C7H7N5O2S (P-1): theory against experiment

Volume
- calculated, r²SCAN+D3(BJ): 10.35 Å³/atom
- calculated, r²SCAN+rVV10: 10.25 Å³/atom
- calculated, rVV10: 10.44 Å³/atom
- expt.: 10.99 Å³/atom (296 K, diffraction)